## Fe2Pd8Au (No. 12)
DFT-PBEsol results
polycrystalline longitudinal sound velocity: 4.822 km/s
transverse acoustic velocity v_T in polycrystalline form: 2.343 km/s
Debye temperature from elastic wave velocities: 322.3 K

## niobium monoxide (No. 221), cerium at the niobium position (CeNb), substituted fraction x = 1/12
DFT-PBEsol results
density of states N(E) averaged over approximately E_F ± 0.4 eV: 0.493 states/eV per atom

## MgPb7Se8 (No. 2), tin at the lead position (SnPb) (site 3 of 4), substituted fraction x = 1/14
DFT-PBEsol results
ΔE_sub: 0.2 eV

## CrMnAl2, (110) film, about 10 Å thick
DFT-PBEsol results
density of states N(E) averaged over approximately E_F ± 0.2 eV: 0.672 states/eV per atom

## TaNbSn (No. 107), neutral tantalum-site vacancy (VTa), vs. pure elements, 27 atoms/cell
DFT-PBEsol results
ΔE_f: 2.0 eV

## Sr2HfCoO6 (I4/mmm)
DFT-PBEsol results
density of states N(E) averaged over approximately E_F ± 0.4 eV: 0.364 states/eV per atom
degree of spin polarisation around E_F: -76.18 %
largest single-site spin moment (m_max): 0.723 μ_B

## ZrPtNi4 (No. 216)
DFT-PBEsol results
calculated band gap: 0.0 eV

## NaLi3O4 (No. 8)
DFT-PBEsol results
mean atomic volume: 10 Å³/atom

## Ta3B2 (No. 127), chlorine at the boron position (ClB), substituted fraction x = 1/12
DFT (LDA) results
remark: doubtful: it includes the strain energy of another functional's geometry
ΔE_sub: 3.4 eV

## FeNiGe (P63/mmc), (10-10) surface, 10.4 Å film
DFT-PBEsol results
remark: not the ground state
density of states N(E) averaged over approximately E_F ± 0.2 eV: 0.901 states/eV per atom
degree of spin polarisation around E_F: -46.27 %
largest single-site spin moment (m_max): 2.408 μ_B

## D022 vanadium trialuminide
SCAN results
density of states N(E) averaged over approximately E_F ± 0.4 eV: 0.252 states/eV per atom

## Nb6Mn3O11 (No. 164), neutral manganese-site vacancy (VMn) (6-fold site), 40-atom supercell
PBEsol+DMFT results
remark: not the ground state
largest screened d-shell local moment in the paramagnetic phase: 4.817 μ_B
largest instantaneous d-shell moment m_inst: 4.836 μ_B

## SrCa2PdAl3Ge2 (No. 38)
DFT-HSE06 results
calculated band gap: 0.0 eV

## NbPd3 (No. 194)
DFT (LDA) results
mean atomic volume: 15 Å³/atom
experiment: NbPd3 (I4/mmm): volume = 14.90 Å³/atom (diffraction)

## D019 MoIr3, antimony at the molybdenum position (SbMo), substituted fraction x = 1/6
r²SCAN+SOC results
density of states N(E) averaged over approximately E_F ± 0.4 eV: 0.595 states/eV per atom

## BaCuAuP4 (No. 43)
MACE-MPA-0 (machine-learned potential) results
mean atomic volume: 23 Å³/atom